Calculations on PbSnSeTe (space group Pmm2) with PET-OMat-S (machine-learned potential) yield an atomic volume of 31.9 Å3/atom.
Calculations on B1 CaO (-1.5% uniaxial strain along [110]) with PET-OMat-S+D3(BJ) (machine-learned potential) yield an atomic volume of 13.7 Å3/atom. In experiments on unstrained CaO (Fm-3m), the volume is 13.92 Å³/atom (298 K, diffraction).
With vdW-DF3-opt2, we obtain for Na2CsNbO4 (space group I-42m) (-3% biaxial strain in the (001) plane) an atomic volume of 17.5 Å3/atom.
Calculations on Cu2SnSb (space group P-6m2) with HISS+SOC yield an atomic volume of 19.1 Å3/atom.